Calculations on monoclinic N₂O₄ (P2₁/c, #14) with r2SCAN+rVV10 yield a volume of 12 Å³ per atom. Measurements on it find a volume of 13.54 Å³/atom (228 K, diffraction). With DFT-r2SCAN, we obtain for BaCdTe2 (Pnma) a volume of 38 Å³ per atom. Calculations on cubic Lu₂O₃ (Ia-3, #206) with DFT-r2SCAN yield a volume of 14 Å³ per atom. Experiment gives it a volume of 14.04 Å³/atom (diffraction). With DFT-r2SCAN, we obtain for rhombohedral Ti₃HfC₃N (R3m, #160) a volume of 11 Å³ per atom. Calculations on orthorhombic MnCa₃N₃ (Cmcm, #63) with DFT-r2SCAN yield a volume of 15 Å³ per atom. Calculations on tetragonal RuTi₂O₆ (P4₂/mnm, #136) with DFT-r2SCAN yield a volume of 11 Å³ per atom. With DFT-r2SCAN, we obtain for AlTi2O5F (I4/m) a volume of 11 Å³ per atom. Calculations on rhombohedral Rh₂ReMoTi₂C₃ (R3m, #160) with DFT-r2SCAN yield a volume of 12 Å³ per atom. Calculations on Cd2BeTe3 (P21/c) with r2SCAN+rVV10 yield a volume of 31 Å³ per atom. Calculations on tetragonal AuHf (P4/nmm, #129) with DFT-PBEsol yield a volume of 19 Å³ per atom. Calculations on CaThB4C4 (P4/mnc) with DFT-r2SCAN yield a volume of 11 Å³ per atom. Calculations on trigonal Mo₂Al₄O₉ (P-3c1, #165) with DFT-r2SCAN yield a volume of 9 Å³ per atom.